MgCl4 in R-3m / HSE06 / theoretical lowest direct bandgap 3.49 eV
CdAl2SnAs4 in I-42m / HSE06+D3 / theoretical lowest direct bandgap 1.65 eV / theoretical energy gap including spin-orbit interaction 1.54 eV / crystal density 4.97 g/cm3 / ΔE vs. competing phases 14 meV per atom
Pb2Sb2Te5 in P-3m1, trigonal / HSE06 / theoretical lowest direct bandgap 0.69 eV
ZrTi2O6 in P-31m, trigonal / HSE06 / theoretical lowest direct bandgap 4.49 eV / theoretical energy gap including spin-orbit interaction 4.29 eV
olivine-type LiScGeO4 / HSE06 / theoretical lowest direct bandgap 5.98 eV
PbZrO4 in P2_12_12, orthorhombic / HSE06 / theoretical lowest direct bandgap 2.78 eV / theoretical energy gap including spin-orbit interaction 2.68 eV
tetradymite (Bi2Te2S) in R-3m, rhombohedral / r2SCAN+rVV10 / theoretical lowest direct bandgap 0.60 eV; vs measured: band gap 0.22 eV (polycrystal, from the Seebeck coefficient against temperature)
HgCd3Se4 in P-43m, cubic / HSE06+D3 / theoretical lowest direct bandgap 1.12 eV / theoretical energy gap including spin-orbit interaction 0.99 eV / crystal density 6.37 g/cm3 / ΔE vs. competing phases 3 meV per atom